Formula, Space group, System, Theory, Computed widest gap near the Fermi level [eV], Computed gap between filled and empty levels [eV], expt.
orthorhombic barium metatitanate, #20, "Sr substitutional on Ba (Sr_Ba) (site 1 of 2), 1 in every 6 substituted", DFT-PBEsol, 1.979, 1.979, "undoped BaTiO3 (perovskite): band gap = 3.4 eV (thermal gap (electron-hole ionisation enthalpy), extrapolated to 0 K)"
orthorhombic ordered In0.25Al0.75As0.5Sb0.5, #35, "Si substitutional on As (Si_As), 25% Si doping", DFT-PBEsol, 0.395, 0.000, -
Cd3Zn3Se5Te, Cm, -, DFT-PBEsol, 0.658, 0.658, -
chalcopyrite CuBS2, -, -, r2SCAN+rVV10, 1.904, 1.904, "band gap = 3.61 eV (powder, UV-Vis diffuse reflectance)"